{"compound": "HfGeO4", "space_group": "I41/a, No. 88", "method": "r2SCAN+rVV10", "volume [Å³ per atom]": 10.3, "experimental value": "volume = 10.34 Å³/atom (diffraction)"}
{"compound": "Al2In2PAsSb2", "space_group": "Amm2, No. 38", "method": "hybrid DFT (HSE06)", "volume [Å³ per atom]": 27.9}
{"compound": "MgLiCuSiSTe3", "space_group": "P1, No. 1", "method": "DFT-LDA", "volume [Å³ per atom]": 25.0}
{"compound": "BaN3Cl", "space_group": "P21/m, No. 11", "method": "hybrid DFT (HSE06)", "volume [Å³ per atom]": 19.7}
{"compound": "NiCo3Al4", "space_group": "Cmmm, No. 65", "method": "MACE-MPA-0 (machine-learned potential)", "volume [Å³ per atom]": 11.7}
{"compound": "Pb3SnO", "space_group": "Pm-3m, No. 221", "method": "optPBE-vdW", "volume [Å³ per atom]": 26.7}
{"compound": "IrNiSi4", "space_group": "R-3m, No. 166", "method": "DFT (r2SCAN)", "volume [Å³ per atom]": 14.2}
{"compound": "La4PdPSe2", "space_group": "P2/m, No. 10", "method": "hybrid DFT (HSE06)", "volume [Å³ per atom]": 28.1}
{"compound": "MgInBi", "space_group": "F-43m, No. 216", "method": "PET-OMAD-S (machine-learned potential)", "volume [Å³ per atom]": 28.7}
{"compound": "YGaI2Cl2", "space_group": "P-1, No. 2", "method": "DFT-LDA", "volume [Å³ per atom]": 32.1}
{"compound": "theta-Al2O3", "method": "SevenNet-0 (machine-learned potential)", "volume [Å³ per atom]": 9.6, "experimental value": "volume = 9.37 Å³/atom (diffraction)"}
{"compound": "ZrAgInSn", "space_group": "Pmmm, No. 47", "method": "DFT (PBEsol)", "volume [Å³ per atom]": 20.4}